DFT results

Formula	Space group	System	Method	Volume [Å³/atom]	experimental value
cubic Be2RuH6	Fm-3m, cubic	-	DFT (r2SCAN)	6.1	-
stannite-type Cu2HgSnTe4	-	ε_biax = +1.5% in the (001) plane	r2SCAN0	30.3	-
Ag2GeS2Te	Imm2	-	DFT (PBEsol)	24.4	-
BaAl2Te4	Cccm	-	DFT (PBEsol)	34.1	BaAl2Te4 (P4/nbm): volume 34.77 Å³/atom (diffraction)
CoPd3Si8	Pm-3m	-	SevenNet-0 (machine-learned potential)	15.5	-
monoclinic LaAs2 (lanthanum diarsenide)	P21/c, monoclinic	-	DFT (PBEsol)	24.2	LaAs2 (Cc): volume 24.90 Å³/atom (295 K, diffraction)
tetragonal ordered HgSn0.5Si0.5As2	I-4, tetragonal	-	DFT (PBEsol)	25.9	-
hexagonal CuZnAs	P63mc, hexagonal	-	HSEsol	17.5	-